Calculated properties

With DFT (r2SCAN), we obtain for rhombohedral ordered Sc₀.₅Al₀.₅N (R-3m) (shear strain of +4.5% between the [1-100] and [11-20] directions) a mean NN distance of 2.081 angstrom, a minimum distance from Al to its nearest neighbors of 2.044 angstrom and a longest Al–X distance (X = first-shell neighbor) of 2.130 angstrom. Calculations on tetragonal ZrGe₅Ta₂C₂ (I4/mmm) with PET-MAD-S 1.6 (machine-learned potential) yield a highest Gamma-point phonon wavenumber of the calculated cell of 993.0 cm^-1. Measurements on Ca2Sn (Pnma) find a band gap of 0.9 eV (298 K, from conductivity slope or optical absorption edge, not stated which). Calculations on cubic Ca2Sn (Fm-3m) with hybrid DFT (HSE06) yield a calculated band gap Eg of 1.05 eV. With DFT (PBEsol), we obtain for orthorhombic ordered BaSe₀.₈Te₀.₂ (Immm) (remark: doubtful) an electron effective mass m* of 0.40 m0. When Ga0.5Al0.5Sb (alloy, F-43m) is measured, the Knoop hardness is 335 kgf/mm² (polycrystal). Calculations on trigonal ordered Ga₀.₅Al₀.₅Sb (P3m1) with DFT (PBEsol) yield a C44 of 22.85 GPa, a Hill-averaged Poisson ratio of 0.267, an empirical Vickers hardness estimate of 4.383 GPa, a longitudinal wave speed cL in a polycrystal of 4.327 km/s, an isotropic aggregate VS of 2.439 km/s and a Debye characteristic temperature from elastic data of 263.1 K. With r2SCAN+rVV10, we obtain for tetragonal GaBiO₂S (P4mm) a hole effective mass (harmonic mean over directions) of 0.700 m0. Calculations on rhombohedral PbSnAlNaO₆ (R3) with DFT (PBEsol) yield a C44 of 67.43 GPa, a highest Gamma-point phonon wavenumber of the calculated cell of 656.5 cm^-1, a formation energy referenced to the R3 phases of NaAlPb₂O₆ and NaAlSn₂O₆ of -7.372 meV per atom, a Hill-averaged Poisson ratio of 0.271, a longitudinal wave speed cL in a polycrystal of 5.801 km/s and an isotropic aggregate VS of 3.252 km/s. With LAK, we obtain for orthorhombic PbGeO₄ (Pnc2) (using the SnGeO₄ cell parameters) a calculated smallest valence-to-conduction band gap at the same k-point of 1.501 eV. Calculations on Ca3Ta2O8 (R-3m) with hybrid DFT (HSE06) yield a calculated band gap Eg of 5.70 eV. With HSE06+D3, we obtain for YFI2 (P63/mmc) (+3% biaxial strain in the (11-20) plane) a length of lattice vector a of 4.153 angstrom, a lattice constant c of 16.43 angstrom, a calculated density of 5.004 g/cc, a mean NN distance of 2.753 angstrom, a minimum distance from F to its nearest neighbors of 2.330 angstrom and a longest F–X distance (X = first-shell neighbor) of 2.456 angstrom. Measurements on unstrained Ag5Sr (P6/mmm) find a volume of 21.29 Å³/atom (diffraction). With DFT (PBEsol), we obtain for hexagonal Ag₅Sr (P6/mmm) (-3% (11-20) biaxial strain) an average volume per atom of 20.4 Å³/atom. With DFT (PBEsol), we obtain for rhombohedral AgPdLaMg (R3m) a C13 of 48.92 GPa, a C33 of 86.55 GPa, a C44 of 27.64 GPa, a direction-averaged Drude plasma frequency of 4.504 eV, a ħω_p,ab of 5.079 eV and a ħω_p,c of 3.044 eV. Calculations on orthorhombic CuBa₂ (Amm2) with hybrid DFT (HSE06) yield a density of electronic states g(E) within roughly 0.2 eV on either side of the Fermi level of 0.734 states/eV per atom and a mean Fermi speed of 4.259 10⁵ m/s. Calculations on orthorhombic In₂AlGaPAs₃ (Pmm2) with r2SCAN+D3(BJ) yield a calculated smallest valence-to-conduction band gap at the same k-point of 0.935 eV. Calculations on orthorhombic Cu₂NiNb (Pmmn) with DFT (PBEsol) yield a lowest q = 0 optical phonon frequency ν_opt (minus sign if imaginary) of 115.8 cm^-1, an electron-phonon coupling constant λ of 0.395 and an average distance an electron travels between collisions at 300 K of 4.339 nm. Calculations on HfNiPb (F-43m) with OFR2 yield an electron effective mass m* of 0.53 m0.